Formula & Space group & Case & Theory & Remark & Result & measured \\
\hline
rhombohedral IrRu5 & R32 & - & vdW-DF-C09 & - & DOS within ~0.2 eV of E_F 0.832 states/eV per atom & - \\
orthorhombic SnCuAg2 & Pmm2 & +2% biaxial strain parallel to (001), zero out-of-plane strain & DFT (PBE) & doubtful: the k-mesh, or the interpolation on it, may be too coarse & DOS within ~0.2 eV of E_F 0.275 states/eV per atom & - \\
orthorhombic Ni3CaK4F12 & Cmmm & - & PBE+U & - & largest atomic spin magnetic moment 1.850 μB & - \\
AgAu2 & Cmmm & - & SevenNet-l3i5 (machine-learned potential) & - & V/N 19 A^3/atom & - \\
ZrMoN2 & P-3m1 & -1% uniaxial strain along [1-100] & PBE+SOC & - & calculated bandgap 0.0 eV & - \\
VSe2 & - & 2D sheet, at the lattice parameters of MoSe2 & DFT (PBE) & - & ionization potential (IP) 5.5 eV & - \\
trigonal ordered Sn0.25Si0.75O2 & P3 & - & DFT (LDA) & - & m_e* 0.73 mₑ & - \\
monoclinic AuAgK4SbAs & Cm & - & DFT (PBEsol) & - & formation enthalpy -0.4 eV/atom & - \\
trigonal ZrSSe & P3m1 & +2.4% uniaxial strain parallel to [11-20] & PBE+D3(BJ) & - & total energy per atom referenced to zero strain 4.500 meV/atom; uniaxial stress (+ tensile, − compressive) 2.602 GPa & - \\
orthorhombic TaTlS3 & Pnma & +2.25% uniaxial strain parallel to [100] & DFT (r2SCAN) & - & a-axis length 9.535 Å; b-axis lattice constant 3.518 Å; lattice constant c 14.26 Å; mass density 6.685 g/cm^3; mean distance to the closest neighbouring atom 2.513 Å; shortest center-to-vertex distance in the S coordination polyhedron 2.240 Å & TaTlS3 (Pnma): a = 9.228, b = 3.503, c = 14.209 Å (diffraction, on the paper's own axes) \\
monoclinic Sn2Ge2SSe7 & Cm & - & PBE+D3(BJ) & doubtful: the gap is so narrow that the bands may be crossed or inverted & calculated lowest direct bandgap 0.154 eV & - \\
monoclinic ordered GaP0.5As0.5 & Cm & +1.6% [001] uniaxial strain, lateral dimensions fixed & DFT (PBEsol) & - & calculated bandgap 0.8 eV & unstrained GaP0.5As0.5 (alloy, F-43m): band gap = 2.05 eV \\
alpha-Li2O & - & at 3 GPa & rigid-ion Morse (force field) & - & V/N 8 A^3/atom & Li2O (Fm-3m) at ambient pressure: volume = 8.26 Å³/atom (diffraction) \\
Ga2AlN3 & C2/c & - & DFT (LDA) & doubtful & m_e* 0.28 mₑ & - \\
tetragonal Zr2AgLaO6 & P4/mmm & at 8 GPa & MACE-MPA-0 (machine-learned potential) & - & V/N 14 A^3/atom & - \\
orthorhombic MnAgNaO2 & Cccm & - & PBE+U & - & largest atomic spin magnetic moment 4.430 μB & - \\
rhombohedral Sc2Cd3O6 & R3m & - & DFT (PBEsol) & - & mass density 5.569 g/cm^3; mean distance to the closest neighbouring atom 2.127 Å; a-axis length 3.444 Å; lattice constant c 45.55 Å; mean distance between the Sc site and its first-shell neighbors 2.121 Å & - \\
orthorhombic NiCoMn2 & Pmmm & (100)-plane biaxial strain: +2.25% & WC & - & DOS within ~0.4 eV of E_F 1.297 states/eV per atom; spin polarization P close to the Fermi level -18.51 %; largest atomic spin magnetic moment 2.653 μB & - \\
Heusler MnPd2Ge & Fm-3m & +3% biaxial strain in the (001) plane & CHGNet 0.3.0 (machine-learned potential) & - & total energy per atom referenced to zero strain -4.430 meV/atom; average of the two in-plane principal stresses (tension taken as positive) -0.590 GPa & - \\
tetragonal SnO2 & P42/mnm & at the lattice parameters of WO2 & DFT (r2SCAN) & - & wavenumber of the lowest-lying optical phonon at the Brillouin zone centre (negative if imaginary) -47.49 cm⁻¹ & - \\
monoclinic ZrSi2N4 & P21/m & - & DFT (r2SCAN) & - & calculated bandgap 2.3 eV & - \\
orthorhombic ordered WS1.5Te0.5 & Imm2 & - & PBE+D3(BJ) & - & formation enthalpy -0.7 eV/atom & - \\
rhombohedral Sc4C2Ge & R3m & - & rev-vdW-DF2 & - & mass density 3.547 g/cm^3; mean distance to the closest neighbouring atom 2.304 Å; a-axis length 3.661 Å; mean distance between the Sc site and its first-shell neighbors 2.289 Å & - \\
trigonal CoIrRu & P3m1 & - & rSCAN & - & total magnetic moment per atom 0.0 Bohr magnetons per atom & - \\